{"compound": "U2RhIn8", "space_group": "P4/mmm", "expt.": "ordered moment = 1.7 μB (single crystal, for U, single-crystal neutron diffraction)", "method": "PBEsol", "remark": "not the ground state", "density of states within about 0.4 eV of the Fermi level [states/eV per atom]": 1.394, "spin polarisation near the Fermi level [%]": 58.20, "largest spin moment on one atom [μB]": 2.154}
{"compound": "Sc2AlSb", "space_group": "Cmcm", "method": "MACE-MPA-0 (machine-learned potential)", "bulk modulus [GPa]": 60}
{"compound": "V5Au7", "space_group": "C2/m", "method": "PBEsol+DMFT", "largest lasting moment of a d shell in the paramagnet [μB]": 2.458, "largest instantaneous moment of a d shell [μB]": 2.925}
{"compound": "MgGeSe3", "space_group": "Pnma", "method": "PBEsol", "calculated band gap [eV]": 0.00}
{"compound": "Cs2LiInCl6", "space_group": "Fm-3m", "method": "WC", "mean electron mass [m_e]": 0.48}
{"compound": "Ge2SSe3", "system": "sheet", "method": "PBEsol", "remark": "doubtful", "ionization energy [eV]": 5.89}
{"compound": "PtO2", "system": "atomically thin sheet", "method": "PBEsol", "mean electron mass [m_e]": 1.42}
{"compound": "Nb2MoAu2", "space_group": "I4/mmm", "method": "PBEsol", "bulk modulus [GPa]": 214}
{"compound": "YCuSTe", "space_group": "R-3m", "method": "r2SCAN", "volume [Å³/atom]": 23.7}
{"compound": "HfVSi4C6", "space_group": "Cm", "method": "LDA", "remark": "doubtful: it includes the strain energy of another functional's geometry", "energy of formation [eV/atom]": 0.02}
{"compound": "Au2Cu", "space_group": "Cmcm", "method": "PBEsol", "density of states within about 0.4 eV of the Fermi level [states/eV per atom]": 0.284, "energy relative to the I4/mmm order [meV/atom]": 17.31}
{"compound": "Ca2Ga2O5", "space_group": "Ima2", "system": "+1.2% uniaxial strain along [010]", "method": "HSE06", "calculated band gap [eV]": 3.88}
{"compound": "Fe7Pt", "space_group": "Pmmm", "method": "PBEsol+DMFT", "largest lasting moment of a d shell in the paramagnet [μB]": 2.285, "largest instantaneous moment of a d shell [μB]": 2.593}
{"compound": "AlAsSSe3", "space_group": "P1", "system": "+0.8% uniaxial strain along [010]", "method": "r2SCAN", "volume [Å³/atom]": 27.3}
{"compound": "C2H3N", "space_group": "P2_1/c", "method": "r²SCAN+D3(BJ)", "lowest optical phonon at the zone centre (negative if imaginary) [cm⁻¹]": 80.41}
{"compound": "CoCuAl6", "space_group": "P-6m2", "method": "PET-OMat-S (machine-learned potential)", "energy of formation [eV/atom]": -0.17}
{"compound": "ScTe", "space_group": "P6_3/mmc", "system": "-1% biaxial strain in the (0001) plane", "method": "HSE06", "density of states within about 0.2 eV of the Fermi level [states/eV per atom]": 0.436, "energy relative to the unstrained cell [meV/atom]": 1.287, "mean in-plane stress, positive in tension [GPa]": -0.825}
{"compound": "C2Cl6Zn", "space_group": "P2_1/c", "system": "at 2 GPa", "method": "r²SCAN+rVV10", "calculated band gap [eV]": 3.58}
{"compound": "RuAu5", "space_group": "C2/m", "method": "PET-OMat-S (machine-learned potential)", "lowest optical phonon at the zone centre (negative if imaginary) [cm⁻¹]": 49.47}
{"compound": "In2S3", "space_group": "P21/m", "expt.": "In2S3 (β, I41/amd): band gap = 2.1 eV (indirect)", "method": "SOGGA", "calculated band gap [eV]": 1.10}
{"compound": "Ba2InO3Br", "space_group": "P4/nmm", "method": "MACE-MPA-0 (machine-learned potential)", "bulk modulus [GPa]": 42}
{"compound": "Fe5PtPdNi", "space_group": "Amm2", "method": "GAM", "density of states within about 0.4 eV of the Fermi level [states/eV per atom]": 0.865, "spin polarisation near the Fermi level [%]": -68.57, "largest spin moment on one atom [μB]": 2.922}
{"compound": "Sr2Mn4PbSi3", "space_group": "Amm2", "method": "PET-OMat-S (machine-learned potential)", "remark": "without LO-TO splitting", "top optical phonon [cm-1]": 347}
{"compound": "Al4SnSb2Se", "space_group": "I-42m", "method": "PBEsol", "energy of formation [eV/atom]": -0.15}